Calculated properties

We ran HSE06 on RbNaSc2S4 (space group P-6m2) and found that its calculated band gap is 2.78 eV.

When Cu6PbWSe8 (space group F-43m) is calculated with HSE06, the calculated minimum direct band gap is 0.418 eV.

We ran r2SCAN on Zr₂Si (space group Pnma, no. 62) (-1.2% biaxial strain in the (001) plane) and found that its cell volume per atom is 19.5 Å3/atom. Experimentally, unstrained Zr2Si (I4/mcm) has a volume of 19.39 Å³/atom (diffraction).

When MAX-phase Mo₂GaC (-0.75% uniaxial strain along [11-20]) is calculated with PET-MAD-S 1.6 (machine-learned potential), the total energy per atom referenced to zero strain is 0.442 meV per atom and the uniaxial normal stress (compression negative) is -1.365 GPa.

We ran mBEEF on BiZnSbO (space group P4/nmm, no. 129) (on the lattice of YZnSbO) and found that its DOS within ~0.2 eV of E_F is 0.153 states/eV per atom.

We ran LDA on Ti₂S₃Te (space group P3m1, no. 156) and found that its DOS within ~0.2 eV of E_F is 0.364 states/eV per atom.

When MgCd₂HgS₄ (space group I4̄2m, no. 121) (+1.6% uniaxial strain along [100]) is calculated with HSE06, the c-axis length is 11.64 Å, the ρ_calc is 4.810 g/cm³, the ⟨d_NN⟩ is 2.492 Å, the minimum first-shell coordination distance d_min of Mg is 2.453 Å, the longest Mg–X distance (X = first-shell neighbor) is 2.453 Å and the mean lateral strain ε_lat is -0.654 %.

When C₆H₄BBrO₂ (space group C2/c, no. 15) is calculated with HSE06+D3, the electron effective mass m* is 1.57 m_0.

When Ti4RuCo4Ni (space group P4/mmm) is calculated with r2SCAN, the DOS within ~0.2 eV of E_F is 0.887 states/eV per atom.

We ran TM on La₃RhS₂ (space group I4/mmm, no. 139) and found that its formation energy is -1.65 eV per atom.

We ran GW (G0W0@r2SCAN) on K2S3 (space group Cmc21) (+1.6% uniaxial strain along [100]) and found that its calculated band gap is 3.22 eV.

When K₂BaIrO₅ (space group Immm, no. 71) (at 4 GPa) is calculated with r2SCAN-L, the cell volume per atom is 15.2 Å3/atom.